formula; symmetry; system; method; result; measured
Zr6SiSb2(10-10) surface; P-62m, #189; slab thickness = 19.5 Å; r2SCAN meta-GGA; computed band gap E_g 0.00 eV; -
LaRhSi2(001) surface; Cmcm, #63; slab thickness = 6.3 Å; HSE06 hybrid DFT; computed band gap E_g 0.00 eV; bulk LaRhSi2 (oC16 (CeNiSi2 type), Cmcm): band gap = 0 eV (a metal, no gap)
LaPtAs; P6_3/mmc, #194; P on the As site (P_As), site fraction 1/12; PET-MAD-S 1.6 (machine-learned potential); energy of substitution -0.31 eV; -
beta-MgMoO4; -; Pd on the Mo site (Pd_Mo) (site 2 of 2), site fraction 1/4; HSE06 hybrid DFT; "computed maximum gap around the Fermi energy 2.095 eV; computed occupied-unoccupied gap 2.095 eV"; MgMoO4 (C2/m): optical gap = 4.97 eV (the energy at which the edge's Urbach tails converge, from 100 to 500 K, by optical absorption, on a single crystal)
Hf3SnS8; P2/m, #10; sheet, layer number N = 1; r2SCAN+D3(BJ); computed band gap E_g 1.29 eV; -
Ti4RuAg; P4/mmm, #123; -; DFT (PBEsol); lowest q = 0 optical phonon frequency ν_opt (minus sign if imaginary) 91.32 cm-1; -
AcCuTeO6(11-20) surface; P312, #149; slab thickness = 7.8 Å; HSE06 hybrid DFT; computed band gap E_g 0.00 eV; -
parkerite-type Rh3Bi2Se2; -; -; DFT (PBEsol); heat of formation -0.35 eV per atom; -
SiC; P4_2/mnm, #136; -; PET-OMat-S (machine-learned potential); bulk modulus B 190 GPa; SiC (β (3C), F-43m): bulk modulus = 225 GPa (298 K, from elastic constants)
NbRh(001) surface; P2_1/m, #11; slab thickness = 9.7 Å; r2SCAN meta-GGA; "average distance from each atom to its closest neighbor 2.646 angstrom; distance between the top and bottom atomic planes of the slab 7.606 angstrom; shortest interatomic contact 2.619 angstrom"; -
Y2IrRh3Ge4; C222, #21; In on the Ge site (In_Ge) (next to 1 Ge and 4 Rh), site fraction 1/12; DFT (PBEsol); density of states within about 0.4 eV of the Fermi energy 0.445 states/eV per atom; -
ZnAlGaSiAs4; I-4, #82; -; HSE06 hybrid DFT; bulk modulus B 75 GPa; -